DFT results

compound & space group & functional & volume per atom [A^3/atom] & experimental value \\
\hline
Mn$_{2}$Pd$_{9}$Sb & #123 & r2SCAN & 15.3 & - \\
TaRh$_{2}$ & #62 & r2SCAN & 15.1 & - \\
CsCeSiSe$_{4}$ & #19 & r2SCAN & 32.2 & - \\
Ba$_{3}$InAs$_{3}$ & #62 & r2SCAN+rVV10 & 33.3 & volume 32.86 Å³/atom (diffraction) \\
Sc10Tl3Sb3 & P-62m & r2SCAN & 23.4 & - \\
SrInAs & #129 & r2SCAN+rVV10 & 30.1 & - \\
La$_{4}$Ti$_{3}$O$_{12}$ & #148 & r2SCAN & 12.3 & volume 12.33 Å³/atom (diffraction) \\
KNd$_{2}$S$_{3}$ & #194 & r2SCAN & 26.4 & - \\
Ba$_{4}$As$_{3}$ & #220 & r2SCAN+rVV10 & 34.8 & - \\
HfBi & #63 & rev-vdW-DF2 & 24.4 & - \\
Li$_{2}$Cd$_{2}$O$_{3}$ & #12 & r2SCAN & 11.8 & - \\
Y$_{3}$Ni$_{4}$B$_{4}$C$_{3}$ & #139 & r2SCAN & 11.5 & volume 11.59 Å³/atom (diffraction) \\
Nb$_{2}$Se & #12 & PBEsol & 18.2 & volume 18.51 Å³/atom (diffraction) \\
SnGeO$_{3}$ & #148 & r2SCAN+rVV10 & 14.6 & - \\
Ba$_{3}$MoO$_{6}$ & #14 & HSE06 & 16.7 & - \\
Pt$_{2}$Cu$_{3}$ & #166 & r2SCAN & 13.3 & - \\